{"formula": "C5H5Cl3Ti", "sg": "P21/m, #11", "case": "P = 1.5 GPa", "xc": "HSE06+D3", "cell length a [angstrom]": 6.316, "unit cell dimension b [angstrom]": 10.14, "unit-cell parameter c [angstrom]": 6.395, "density [g/cm^3]": 1.992, "mean nearest-neighbour distance [angstrom]": 1.403, "experiment": "C5H5Cl3Ti (P21/m): a = 6.589, b = 10.395, c = 6.69 Å (296 K, X-ray diffraction, on the paper's own axes)"}
{"formula": "zirconium palladium nickel phosphide Zr3Pd2Ni2P4", "sg": "Pm, #6", "xc": "HSEsol", "calculated energy gap [eV]": 0.00}
{"formula": "Ti-V-W compound TiV2W", "sg": "Immm, #71", "xc": "DFT (r2SCAN)", "average volume per atom [Å³/atom]": 14.8}
{"formula": "C12H12As2S2", "sg": "P-1", "case": "at 3 GPa", "xc": "HSE06+D3", "calculated energy gap [eV]": 2.10}
{"formula": "C10H22MnN4O16P4", "sg": "P-1", "xc": "r2SCAN+rVV10", "distance from phosphorus to the furthest atom in its first coordination sphere [angstrom]": 1.579}
{"formula": "Fe-Ga-Al compound Fe5GaAl2", "sg": "P42/mmc, #131", "xc": "TM", "net spin moment [μ_B/atom]": 0.51}
{"formula": "C4HfSiTa2", "sg": "P3m1, #156", "xc": "DFT (r2SCAN)", "average volume per atom [Å³/atom]": 13.5}
{"formula": "InAl6P7", "sg": "R3m", "case": "-2% uniaxial strain along [11-20]", "xc": "DFT (r2SCAN)", "average volume per atom [Å³/atom]": 21.0}